Task: estimate the HSEsol result for a two-dimensional crystal of Sb2Se3 (antimony(III) selenide) (space group Pnma, No. 62) (2 layers).
Answer: ionization potential 5.40 eV
In experiments on Sb2Se3 (orthorhombic, Pbnm setting, Pnma), the ionisation energy is 5.13 eV ((100) face, XPS valence band edge and secondary electron cut-off).

Q: What does MACE-MPA-0 (machine-learned potential) give for the (010) surface of HfPtSi2 (space group Pmc21) (13.6 Å film)?
A: The surface energy is 2.27 J/m².

Task: estimate the GGA-PBEsol result for a neutral vacancy on the Ga sublattice in Al2GaSb3 (space group P3m1, No. 156) (24-atom cell).
Answer: mean outward shift of the defect site's first shell of neighbours -0.296 Å and largest shift of a host atom 0.387 Å

Task: estimate the PBE+D3(BJ) result for BiSbSTe2 (space group R3m, No. 160).
Answer: formation energy -0.24 eV per atom